| formula | space group | system | functional | remark | result | observed |
|---|---|---|---|---|---|---|
| InGa2AlO6 | R3 | -1% biaxial strain in the (0001) plane | DFT (PBE) | - | calculated smallest direct gap 2.632 eV | - |
| Y2ScGaN4 | R-3m | - | DFT (PBEsol) | without LO-TO splitting | highest Γ-point phonon frequency 598 1/cm | - |
| In2HfTiSi2 | P-3m1 | - | SevenNet-0 (machine-learned potential) | - | elastic modulus C11 127.5 GPa; elastic modulus C12 144.1 GPa; elastic modulus C13 70.79 GPa; elastic modulus C33 184.8 GPa; elastic modulus C44 17.77 GPa | - |
| Pb3ZrTi2O9 | Pmm2, No. 25 | +2% biaxial strain parallel to (010) | vdW-DF-C09 | doubtful | average electron effective mass 0.91 m_e | - |
| ordered Sn2.5Ge0.5C2 | R3m, No. 160 | - | DFT-LDA | - | V/N 17.1 A^3/atom | - |
| gallium phosphide | R-3m, No. 166 | - | DFT (PBEsol) | - | cell length a 3.827 Å; unit cell dimension c 19.07 Å; crystallographic density Dx 4.148 g/cm^3; mean nearest-neighbour distance 2.286 Å; shortest Ga nearest-neighbor distance 2.368 Å | GaP (zinc blende, F-43m): density = 4.138 g/cm³ |
| rhombohedral BaTiO3 | R3m | -3% uniaxial strain along [0001] | DFT (PBEsol) | - | V/N 12.5 A^3/atom | unstrained BaTiO3 (R3m): volume = 12.84 Å³/atom (diffraction) |
| 2H-molybdenum ditelluride | P63/mmc, No. 194 | +2% (0001) biaxial strain, out-of-plane dimension fixed | GW (G₀W₀@PBE) | - | calculated bandgap 0.94 eV | unstrained MoTe2 (2H, P63/mmc): band gap = 0.88 eV (300 K, infrared measurement at ambient conditions) |
| Ag5InBiO6 | P312, No. 149 | - | WC | - | average DOS within approximately ±0.4 eV of the Fermi level 0.166 states/eV per atom | - |
| BaAg2Se2 | I4/mmm, No. 139 | +2% biaxial strain parallel to (001) | HSE06@PBE | - | calculated smallest direct gap 1.097 eV | - |
| SrSnO2 | R3m, No. 160 | - | GW (G₀W₀@PBE) | - | calculated smallest direct gap 3.181 eV | - |
| tantalum pentoxide | Pmmn, No. 59 | uniaxial [001] strain of -0.5% | DFT (PBE) | - | V/N 14.1 A^3/atom | unstrained Ta2O5 (Pmmm): volume = 12.73 Å³/atom (diffraction) |